Simulation summary

Formula & Space group & System & Theory & Result & observed \\
\hline
FeNi5Te6 & R-3 & - & SevenNet-0 (machine-learned potential) & shear modulus (VRH average) 11.75 GPa; aggregate Young's modulus Y (VRH) 34.00 GPa; highest phonon frequency at q = 0 for the cell used in the calculation 175.1 cm^-1; formation energy referenced to the P63/mmc phases of FeTe and NiTe -4.360 meV atom⁻¹; Poisson's ratio (Hill) 0.447; polycrystalline P-wave velocity 3.824 km/s & - \\
ordered Mg0.5Zn1.5Pd & P6/mmm & - & vdW-DF-C09 & electronic DOS in a window of about ±0.2 eV centered on the Fermi energy 0.310 states/eV per atom & - \\
Ga4AuRu2 & I4/mmm & - & HISS+SOC & cell volume per atom 15.4 A^3/atom & - \\
CuAu-type copper indium sulfide & - & (001) in-plane biaxial strain of +0.5% & PET-MAD-S 1.6+D3(BJ) (machine-learned potential) & cell volume per atom 20.9 A^3/atom & unstrained CuInS2 (I-42d): volume = 21.04 Å³/atom (diffraction) \\